formula & space group & system & theory & remark & calculated band gap [eV] & measured \\
\hline
nickel orthoborate kotoite & - & - & HSEsol & - & 4.73 & - \\
ZnSm$_{2}$BaO$_{5}$ & Pnma, no. 62 & - & PBE & 4f levels left out & 3.02 & - \\
zinc-blende HgSe & F-43m & - & PBE+D3 & - & 0.00 & band gap 0.0 eV (zero-gap material) \\
rock-salt uranium monoxide & - & - & HSEsol & - & 0.00 & - \\
manganese germanium diphosphide chalcopyrite & - & - & SCAN & - & 1.06 & - \\
n = 2 Ruddlesden–Popper Ti$_{2}$Sr$_{3}$O$_{7}$ & - & on the r2SCAN structure & r²SCAN0 & - & 4.49 & band gap 3.14 eV (powder, UV-visible diffuse reflectance) \\
c-zirconium(IV) nitride & - & on the r2SCAN structure & HSE06 & - & 1.56 & band gap 1.6 eV (cubic Th3P4 type, direct; spectroscopy combined with theory, soft X-ray spectroscopy) \\
monoclinic nickel diphosphide & C2/c, no. 15 & - & r²SCAN0 & - & 1.98 & band gap 0.5 eV (monoclinic, polycrystal, thermal gap extrapolated to 0 K, resistivity vs temperature) \\
tetragonal scheelite BiVO4 & I41/a & - & B3LYP & - & 3.82 & - \\
Li2In2GeS6 & Cc & on the r2SCAN structure & HLE17 & - & 2.74 & band gap 3.45 eV \\
Sn$_{2}$SrSe$_{4}$ & Fdd2, no. 43 & on the r2SCAN+rVV10 structure & r²SCAN0 & it relaxed far from the starting structure & 2.67 & - \\
strontium aluminum niobate & Fm$\bar{3}$m, no. 225 & - & HSE06 & - & 4.61 & - \\